Calculated properties

GGA-PBE predicts that monoclinic GeSiO4 in P2_1, monoclinic (+1% uniaxial strain along [100]) has a longest center-to-vertex distance in the O coordination polyhedron of 1.768 Å and an average Poisson strain of -0.056 %.

GFN1-xTB (tight binding) gives rhombohedral GeSi7 in R3m, rhombohedral an average volume per atom of 22.2 Å³ per atom.

DFT-LDA predicts that Sn2Ge5Si in I-42m has an average volume per atom of 24.1 Å³ per atom.

In experiments on NiPt (P4/mmm), the formation enthalpy is -19 kJ/mol (298 K, calorimetry). revPBE predicts that trigonal NiPt intermetallic in P3m1, trigonal (spins ferromagnetic) has an enthalpy of formation of -0.04 eV/atom.

PET-OMat-S (machine-learned potential) predicts that orthorhombic PtZnSn8 intermetallic in C222, orthorhombic (remark: without LO-TO splitting) has a highest-frequency Γ mode without LO–TO splitting of 151 cm-1.

PET-OMat-S (machine-learned potential) predicts that SrMnNO2 in P4/mmm has an elastic tensor component C44 of 55.82 GPa, a ν (Hill average) of 0.240, a longitudinal acoustic velocity (polycrystalline average) of 6.003 km s⁻¹, a transverse elastic wave velocity in the polycrystal of 3.513 km s⁻¹ and an elastic-constant Debye temperature TD of 504.3 K.

GGA-PBEsol predicts that monoclinic hafnium niobium titanium carbide HfNb2TiC4 in C2/m, monoclinic (+2.4% biaxial strain in the (001) plane, other dimensions held) has a mean nearest-neighbor separation of 2.211 Å, a shortest Hf–neighbor distance in the first coordination shell of 2.267 Å and a longest center-to-vertex distance in the Hf coordination polyhedron of 2.302 Å.

PBE+D3(BJ) predicts that cubic calcium arsenide Ca2As in Fm-3m, cubic has a ρ of 3.126 g/cm^3, a mean nearest-neighbor separation of 2.991 Å, a unit-cell edge length a of 6.907 Å and an avg. NN distance at the As site (6 neighbors) of 2.991 Å.

GGA-PBE gives tetragonal Y5Fe8Ni2 intermetallic in I-4, tetragonal a net magnetization of 1.00 μ_B/atom.

PET-MAD-S 1.6 (machine-learned potential) predicts that CuGaSTe in R3m (+2% uniaxial strain along [0001], other dimensions held) has a strain energy per atom of 2.758 meV atom⁻¹ and a uniaxial stress (+ tensile, − compressive) of 1.833 GPa.

PBE+D4 gives trigonal magnesium cadmium zinc sulfide MgCd3Zn2S6 in P3m1, trigonal a directional harmonic mean hole mass ⟨1/mh*⟩⁻¹ of 0.491 m_e.

As measured, SnS2 (P-3m1) has a band gap of 2.28 eV (single crystal, XPS and inverse photoemission). GW (G₀W₀@PBE) predicts that 2H-tin(IV) sulfide has a calculated band gap of 2.07 eV.

MACE-MPA-0+D3(BJ) (machine-learned potential) gives orthorhombic titanium orthosilicate (TiSiO4) in Cmmm, orthorhombic (+2% biaxial strain in the (001) plane) (remark: without LO-TO splitting) a highest-frequency Γ mode without LO–TO splitting of 818 cm-1.

GGA-PBEsol gives a nanosheet of Hf4Se3S5 (-2.4% biaxial strain in its plane) an average in-plane stress (tensile positive) of -2.529 N/m.

GGA-PBEsol gives ZrNi4Pd in F-43m an enthalpy of formation of -0.47 eV/atom.

In the lab, Al2SiO5 (P-1) shows a formation enthalpy of -2589.5 kJ/mol, or -3.3548 eV/atom (kyanite, 298 K). SevenNet-l3i5 (machine-learned potential) predicts that kyanite (Al2SiO5) has an enthalpy of formation of -2.93 eV/atom.

RPBE predicts that magnetite (ferrosoferric oxide) in Fd-3m, cubic (remark: doubtful: the average over energy may be far from the value at the Fermi level itself, and can even change the other way) has a spin polarization P close to the Fermi level of -77.62 %.

PBE+D3 predicts that monoclinic Be3Cd4SeTe6 in Cm, monoclinic has a CBM effective mass of 0.14 m_e.

GGA-PBEsol predicts that orthorhombic strontium lead copper oxide SrPbCuO3 in Imm2, orthorhombic (at 5 GPa) has an average volume per atom of 13.9 Å³ per atom.

In the lab, Hg (P21/c) shows a volume of 45.13 Å³/atom (diffraction). MACE-MPA-0 (machine-learned potential) gives monoclinic elemental mercury (Hg) in C2/m, monoclinic an average volume per atom of 30.1 Å³ per atom.

GGA-PBEsol gives orthorhombic indium scandium nitride InScN2 in Pna2_1, orthorhombic (+1.2% uniaxial strain along [100]) a longest center-to-vertex distance in the In coordination polyhedron of 2.179 Å and an average Poisson strain of -0.493 %.

GGA-PBEsol predicts that tetragonal calcium hafnium zirconium oxide Ca2HfZrO6 in P4/mmm, tetragonal has a ρ of 5.445 g/cm^3, a mean nearest-neighbor separation of 2.204 Å, a unit-cell edge length a of 4.081 Å, a unit-cell edge length c of 8.165 Å and an avg. NN distance at the Ca site (12 neighbors) of 2.886 Å.

TPSS gives TaMoCN in P3m1 (remark: doubtful: it includes the strain energy of another functional's geometry) an enthalpy of formation of -0.49 eV/atom.

MACE-MPA-0 (machine-learned potential) predicts that rhombohedral Cd2SnGeO6 in R3, rhombohedral has a min. optical phonon freq. at Γ (imag. as negative) of 97.14 cm-1.